Benchmark for Ca2Rh5B4 (Fmmm)

### Volume
| source | value | notes |
|---|---|---|
| the RPA on the volume (on r²SCAN's orbitals) | 13.64 Å³/atom | calculated |
| r²SCAN | 13.61 Å³/atom | calculated |
| GGA-PBE | 13.83 Å³/atom | calculated |
| measured | 13.54 Å³/atom | diffraction |